First-principles data

r2SCAN+rVV10 run on BaHfTe4 [C2/m] finished: cell volume per atom = 33.0 Å^3/atom
PBE run on LaAuAl [I41md] finished: cell volume per atom = 25.2 Å^3/atom
r2SCAN run on rhombohedral Mg2ScNbO6 (magnesium scandium niobium oxide) [#146] finished: cell volume per atom = 10.9 Å^3/atom
r2SCAN+rVV10 run on tetragonal KSbTe [#129] finished: cell volume per atom = 37.0 Å^3/atom
r2SCAN+rVV10 run on tetragonal CaTe2 (calcium telluride) [#129] finished: cell volume per atom = 30.4 Å^3/atom
r2SCAN run on triclinic Cs2RbYF6 (cesium rubidium yttrium fluoride) [#2] finished: cell volume per atom = 22.2 Å^3/atom; vs observed: Cs2RbYF6 (Fm-3m): volume 22.29 Å³/atom (diffraction)
r2SCAN+rVV10 run on rhombohedral Ra3Pb2Se2 (radium lead selenide) [#166] finished: cell volume per atom = 39.4 Å^3/atom
r2SCAN run on orthorhombic NbSi (niobium silicide) [#63] finished: cell volume per atom = 15.3 Å^3/atom
r2SCAN run on rhombohedral sodium tantalum oxide [#160] finished: cell volume per atom = 12.3 Å^3/atom; vs observed: NaTaO3 (Pnma): volume 12.54 Å³/atom (diffraction)
r2SCAN run on monoclinic bismuth oxide iodate [#4] finished: cell volume per atom = 16.8 Å^3/atom; vs observed: BiO(IO3) (Pca21): volume 14.96 Å³/atom (296 K, diffraction)
r2SCAN run on hexagonal LiAg2 intermetallic [#191] finished: cell volume per atom = 17.5 Å^3/atom
r2SCAN+rVV10 run on monoclinic RbTe4 (rubidium telluride) [#14] finished: cell volume per atom = 37.5 Å^3/atom
r2SCAN run on cubic LiZrIrPt intermetallic [#216] finished: cell volume per atom = 15.7 Å^3/atom
r2SCAN run on orthorhombic Th2Pd3Ge4 (thorium palladium germanide) [#63] finished: cell volume per atom = 19.5 Å^3/atom
PBEsol run on hexagonal Zr2BCl [#194] finished: cell volume per atom = 16.4 Å^3/atom
r2SCAN+rVV10 run on tetragonal NiTa4Te4 (nickel tantalum telluride) [#124] finished: cell volume per atom = 29.0 Å^3/atom